Calculated properties

CaAuIn in P-62m / DFT (r2SCAN) (remark: metallic, and in good metals electrons carry most of the heat) / ratio of bulk to shear moduli (K/G): 2.75 / longitudinal acoustic velocity: 3.38 km/s / shear-wave speed cs: 1.68 km/s / Debye velocity: 1.88 km/s / T_Debye: 195 K / amorphous limit of the lattice thermal conductivity: 0.45 W m⁻¹ K⁻¹
tetragonal InMnPd6 in No. 123 / DFT (r2SCAN) (remark: metallic, and in good metals electrons carry most of the heat) / ratio of bulk to shear moduli (K/G): 3.46 / longitudinal acoustic velocity: 4.53 km/s / shear-wave speed cs: 2.07 km/s / Debye velocity: 2.33 km/s / T_Debye: 279 K / amorphous limit of the lattice thermal conductivity: 0.78 W m⁻¹ K⁻¹
orthorhombic CrO4ScZn in No. 74 / r²SCAN+U / ratio of bulk to shear moduli (K/G): 2.28 / longitudinal acoustic velocity: 7.62 km/s / shear-wave speed cs: 4.01 km/s / Debye velocity: 4.48 km/s / T_Debye: 599 K / amorphous limit of the lattice thermal conductivity: 1.8 W m⁻¹ K⁻¹
orthorhombic Bi3Ca2In3 in No. 47 / r²SCAN+rVV10 (remark: metallic, and in good metals electrons carry most of the heat) / ratio of bulk to shear moduli (K/G): 3.73 / longitudinal acoustic velocity: 2.78 km/s / shear-wave speed cs: 1.23 km/s / Debye velocity: 1.39 km/s / T_Debye: 136 K / amorphous limit of the lattice thermal conductivity: 0.31 W m⁻¹ K⁻¹
hexagonal Ge2PRu3Sc3 in No. 189 / DFT (r2SCAN) (remark: metallic, and in good metals electrons carry most of the heat) / ratio of bulk to shear moduli (K/G): 1.63 / longitudinal acoustic velocity: 6.43 km/s / shear-wave speed cs: 3.73 km/s / Debye velocity: 4.14 km/s / T_Debye: 493 K / amorphous limit of the lattice thermal conductivity: 1.2 W m⁻¹ K⁻¹
rhombohedral Ag4Ga2MgSr in No. 166 / DFT (r2SCAN) (remark: metallic, and in good metals electrons carry most of the heat) / ratio of bulk to shear moduli (K/G): 3.12 / longitudinal acoustic velocity: 3.47 km/s / shear-wave speed cs: 1.64 km/s / Debye velocity: 1.85 km/s / T_Debye: 201 K / amorphous limit of the lattice thermal conductivity: 0.50 W m⁻¹ K⁻¹
hexagonal Sn5Ti6 in No. 194 / DFT (r2SCAN) (remark: metallic, and in good metals electrons carry most of the heat) / ratio of bulk to shear moduli (K/G): 1.78 / longitudinal acoustic velocity: 5.31 km/s / shear-wave speed cs: 3.01 km/s / Debye velocity: 3.34 km/s / T_Debye: 371 K / amorphous limit of the lattice thermal conductivity: 0.88 W m⁻¹ K⁻¹
Sc2PdAu in Fm-3m / DFT (r2SCAN) (remark: metallic, and in good metals electrons carry most of the heat) / ratio of bulk to shear moduli (K/G): 3.29 / longitudinal acoustic velocity: 4.38 km/s / shear-wave speed cs: 2.04 km/s / Debye velocity: 2.29 km/s / T_Debye: 257 K / amorphous limit of the lattice thermal conductivity: 0.67 W m⁻¹ K⁻¹
tetragonal O10Sr4Zr3 in No. 139 / DFT (r2SCAN) / ratio of bulk to shear moduli (K/G): 1.75 / longitudinal acoustic velocity: 7.05 km/s / shear-wave speed cs: 4.01 km/s / Debye velocity: 4.46 km/s / T_Debye: 542 K / amorphous limit of the lattice thermal conductivity: 1.4 W m⁻¹ K⁻¹
GaAlN2 in P3m1 / DFT (r2SCAN) / ratio of bulk to shear moduli (K/G): 1.67 / longitudinal acoustic velocity: 8.80 km/s / shear-wave speed cs: 5.08 km/s / Debye velocity: 5.64 km/s / T_Debye: 757 K / amorphous limit of the lattice thermal conductivity: 2.1 W m⁻¹ K⁻¹
tetragonal CuIr8 in No. 139 / DFT (r2SCAN) (remark: metallic, and in good metals electrons carry most of the heat) / ratio of bulk to shear moduli (K/G): 1.89 / longitudinal acoustic velocity: 5.26 km/s / shear-wave speed cs: 2.93 km/s / Debye velocity: 3.26 km/s / T_Debye: 403 K / amorphous limit of the lattice thermal conductivity: 1.1 W m⁻¹ K⁻¹
NaCl-type stannous telluride / r²SCAN+rVV10 / ratio of bulk to shear moduli (K/G): 1.47 / longitudinal acoustic velocity: 3.72 km/s / shear-wave speed cs: 2.22 km/s / Debye velocity: 2.45 km/s / T_Debye: 231 K / amorphous limit of the lattice thermal conductivity: 0.45 W m⁻¹ K⁻¹ [expt.: longitudinal speed of sound 3250 m/s (ultrasonic pulse echo), transverse speed of sound 1838 m/s, mean speed of sound 2.066 km/s (polycrystal, 295 K, ultrasonic pulse-echo), Debye temperature 175 K (cubic NaCl, calorimetric, 3-D Debye fit to heat capacity, 50 K to room temperature)]